C2H12Br4HgN6 (C2/c): calculated and measured properties

Volume
- lab: 13.91 Å³/atom (298 K, diffraction)
- calculated, r2SCAN+rVV10: 13.3 Å³/atom